First-principles data

When ordered Sn₀.₂Si₀.₈ in C2/m, monoclinic (with the lattice vectors of GeSi₄) is calculated with OFR2 (remark: doubtful: the gap is so narrow that the bands may be crossed or inverted), the calculated electronic band gap is 0.12 eV.
We ran DFT (PBEsol) on TlKO₂ in P3̄m1, trigonal and found that its calculated electronic band gap is 0.95 eV.
We ran HSE12s on ZrSSe in P3m1, trigonal (+2% equibiaxial strain in (0001)) and found that its calculated electronic band gap is 1.47 eV. As measured, unstrained ZrSSe (alloy, P-3m1) has a band gap of 1.32 eV (optical absorption).
When WIn2BiO8 in Cmmm is calculated with HSE06 hybrid DFT, the calculated electronic band gap is 0.00 eV.
We ran sX-LDA on wurtzite gallium(III) phosphide in P6₃mc, hexagonal (+1% equibiaxial strain in (112̄0)) and found that its calculated electronic band gap is 1.69 eV. Experimentally, GaP (P63mc) has a band gap of 2.19 eV (nanostructure, film, 10 K, photoluminescence excitation).
When Zn₂CdMg₂Se₅ in I4̄m2, tetragonal (with the lattice vectors of Mg₂CdZn₂S₅) is calculated with r2SCAN+D3(BJ), the calculated electronic band gap is 2.67 eV.
We ran PBEsol+DMFT on La2Cr4Si3GeC2 in I4mm and found that its calculated electronic band gap is 0.00 eV.
When ZnCuAuPd in Pmmm, orthorhombic is calculated with rev-vdW-DF2, the calculated electronic band gap is 0.00 eV.